DFT results

LiAgAl2S4 (I-4) | r2SCAN+D3(BJ) | formation energy -1.25 eV per atom
AgNiO2 (#10) | HSE | volume 11.5 Å³ per atom; vs measured: AgNiO2 (R-3m): volume 11.45 Å³/atom (diffraction)
ZrSn3S8 (R-3m) | GAM | formation energy -0.41 eV per atom
LuZnPO (R-3m), -0.8% uniaxial strain along [1-100] | r²SCAN (remark: without LO-TO splitting) | highest zone-center phonon 490 cm⁻¹
AuI2Rb3 (#71) | GGA-PBEsol | lowest optical phonon at the zone centre (negative if imaginary) 30.15 cm⁻¹ | mean electronic relative permittivity 3.135 | long-wavelength refractive index (mean over directions) 1.770
Li2O3Sn (#36) | GGA-PBEsol | formation energy -1.84 eV per atom
CuSr (#166) | vdW-DF3-opt2 | volume 29.8 Å³ per atom
Mg2CdO3 (P42/mmc) | PET-MAD-S 1.6 (machine-learned potential) | volume 16.3 Å³ per atom
AgHfPd2 (#139) | GGA-PBEsol | bulk modulus 180 GPa
AgLiS6Ta2 (#146) | HSE | computed band gap 1.46 eV
AuSbSn (#198) | PET-OMat-S (machine-learned potential) | bulk modulus 72 GPa
Mo3Ta2 (#139) | N12 | formation energy -0.19 eV per atom